Computed values

r²SCAN run on cubic RhTe2 (201) in Pa-3 finished: work function = 4.75 eV
HSE run on CuAu-ordered AgInSe2 in P-4m2 finished: magnetic moment = 0.00 μB per atom
r²SCAN run on rhombohedral Co3FeGe in R-3m finished: formation energy = -0.13 eV per atom
Meep, on r2SCAN run on L12 Al3Ho finished: contrast of the mask's dense lines = 91.7 %, mask's difference in best focus between two pitches = 14.3 nm
r2SCAN+rVV10 run on trigonal InBiTe in P3m1 finished: magnetic moment = 0.00 μB per atom
PBEsol, on the structure from r2SCAN+U run on Bi2MgMnO6 in R3 finished: electronic permittivity in PBEsol = 7.69
r2SCAN, intrinsic part, bands filled at 300 K run on hexagonal Rh5Mo in P-62m finished: spin Hall conductivity in r2SCAN = 925 ħ/e S/cm, spin Hall conductivity in r2SCAN with the spin along its own flow = 554 ħ/e S/cm
r²SCAN run on tetragonal PrSbTe in P4/nmm finished: density = 7.04 g/cm³, energy above competing phases = -85 meV/atom, states at Fermi level = 0.23 per eV per atom
r2SCAN+U run on triclinic SnSr4N4 in P-1 finished: theoretical least direct gap = 1.19 eV
r²SCAN run on Mg4Pd5PtP6 in Immm finished: formation energy = -0.56 eV per atom
LDA run on tetragonal Zr3SiO8 in I-42m finished: electronic permittivity = 5.01, lowest optical vibration at Γ = 139 cm⁻¹, highest vibration at Γ, with the longitudinal shift = 917 cm⁻¹, largest principal Born charge of Zr = 6.24 e, largest principal refractive index = 2.26
r2SCAN+rVV10 run on orthorhombic NiTi2B2 in Cmmm finished: ratio of the second-greatest to the greatest of the three principal plasma energies = 0.90, share of sunlight that a flat surface absorbs = 46 %, transmittance of daylight through a film 10 nm thick = 22 %, plasmonic quality −ε1/ε2 at 633 nm = 0.00, reflectance at 633 nm = 47 %, contrast of the reflectance between polarisations at 633 nm = 17 points
r²SCAN run on triclinic InSe3 in P1 finished: density = 4.78 g/cm³, energy above competing phases = 56 meV/atom, cohesive energy = 2.87 eV/atom
r²SCAN run on Zr2Co2In in P4/mbm, (211) surface finished: surface energy = 1.88 J/m²
Boltzmann transport at a constant relaxation time (r2SCAN's bands fitted to HSE06's, with spin-orbit coupling) run on rhombohedral Th3PN3 in R3m, temperature: 600, bands: hse06, doping: 19 finished: Seebeck coefficient with 10¹⁹ holes per cm³ at 600 K from the bands alone = 409 μV/K, conductivity mass with 10¹⁹ holes per cm³ at 600 K = 1.04 mₑ, complexity factor with 10¹⁹ holes per cm³ at 600 K = 1.2, peak power factor with holes at 600 K for 10 fs = 26.2 μW/(cm K²), peak power factor with holes at 600 K for 10 fs along the best axis = 38.2 μW/(cm K²), ratio of the best axis's peak power factor with holes at 600 K to the worst axis's at that doping = 17.1
TASK run on alpha-AlLiO2 in R-3m finished: theoretical excess of the least direct gap over the band gap in TASK = 0.12 eV
r²SCAN run on orthorhombic WV in Cmmm finished: density = 13.36 g/cm³, energy above competing phases = 14 meV/atom, cohesive energy = 6.39 eV/atom, states at Fermi level = 0.94 per eV per atom
r²SCAN run on Hf6Os7Al16 in Fm-3m, (310) surface (remark: perhaps lowered by a distortion) finished: surface energy = 2.10 J/m²
HSE run on RbSH in P21/m finished: theoretical least direct gap = 4.32 eV, theoretical band gap with spin-orbit coupling = 4.30 eV
Boltzmann equation in PBEsol run on α-Si3N4 in P31c, temperature: 300 finished: mean lattice thermal conductivity at 300 K by the Boltzmann equation in PBEsol = 119.79 W/(m K), lattice thermal conductivity in its worst direction at 300 K by the Boltzmann equation in PBEsol = 108.28 W/(m K), ratio of the best direction's lattice thermal conductivity to the worst's at 300 K by the Boltzmann equation in PBEsol = 1.32, mean width of the phonons, as a share of their frequency, at 300 K by the Boltzmann equation in PBEsol = 0.21 %, share of the lattice thermal conductivity that is tunnelling between modes at 300 K by the Boltzmann equation in PBEsol = 0.43 %; vs expt.: thermal conductivity = 59 W/(m K) (300 K)
HSE06+D3 run on LiInO2 in I41/amd finished: magnetic moment = 0.00 μB per atom
r²SCAN run on tetragonal Ta5Ti2 in I4/mmm finished: largest atomic moment = 0.85 μB, magnetisation = 0.00 T, size of the spin polarisation at Fermi level = 0.00 %, lead of parallel spins over the best other order = -24 meV per magnetic atom
r²SCAN run on rhombohedral Ta2Zr3C5 in R-3m finished: shear modulus = 204 GPa, Young's modulus = 490 GPa
r²SCAN run on rhombohedral KIO3 in R3c finished: formation energy = -0.99 eV per atom; vs expt.: KIO3 (P1): formation enthalpy = -501.4 kJ/mol (298 K)